Computed values

Compound & Symmetry & Functional & Elastic shear modulus [GPa] & Young's modulus (Y) [GPa] & measured \\
\hline
NdNiSb & F-43m & r2SCAN & 49 & 125 & - \\
Au2Cd2S3 & No. 22 & r2SCAN & 11 & 30 & - \\
VFeCoO5 & No. 15 & r2SCAN+U & 57 & 150 & - \\
orthorhombic perovskite RuSrO3 & - & r2SCAN & 78 & 205 & shear modulus = 60.1 GPa (sound velocities), Young's modulus = 161 GPa (sound velocities) \\
CuPd3Ni2 & No. 12 & r2SCAN & 61 & 164 & - \\
Be3Zr3Si2B & No. 43 & r2SCAN & 128 & 301 & - \\
AlOsFe2 & No. 131 & r2SCAN & 89 & 233 & - \\
MnLuO3 & No. 185 & r2SCAN+U & 80 & 209 & - \\
alpha-MoNiO4 & - & r2SCAN+U & 52 & 138 & - \\
Ti6C & No. 148 & r2SCAN & 69 & 177 & - \\
Pd5CoSi3 & No. 38 & PBEsol & 56 & 154 & - \\
MoN2 & No. 194 & r2SCAN & 217 & 540 & - \\